Calculated properties

formula	space group	functional	remark	result	measured
Mg2ZnTe3	Cmc21	G0W0 with the Wannier-Mott model (from r2SCAN)	with the binding by the Wannier-Mott model	theoretical Eg^opt (G0W0+BSE) 3.58 eV; lowest direct excitonic transition energy from G₀W₀ and the Bethe–Salpeter equation 3.58 eV	-
MoLa2O6	I-42m	G0W0 with the Bethe-Salpeter equation (from r2SCAN)	estimated for the indirect exciton, with the direct one at 4.66 eV	theoretical Eg^opt (G0W0+BSE) 4.43 eV	band gap 3.65 eV (powder, absorption edge from reflection spectrum)
FeSi-type RuGe	-	G0W0 with the Wannier-Mott model (from r2SCAN)	estimated for the indirect exciton, with the direct one at 0.40 eV, and with the binding by the Wannier-Mott model	theoretical Eg^opt (G0W0+BSE) 0.28 eV	band gap 0.15 eV (B20 cubic, ceramic, electrical resistivity)
Li3SbO4	P2/c	G0W0 with the Bethe-Salpeter equation (from r2SCAN)	estimated for the indirect exciton, with the direct one at 5.56 eV	theoretical Eg^opt (G0W0+BSE) 5.47 eV	-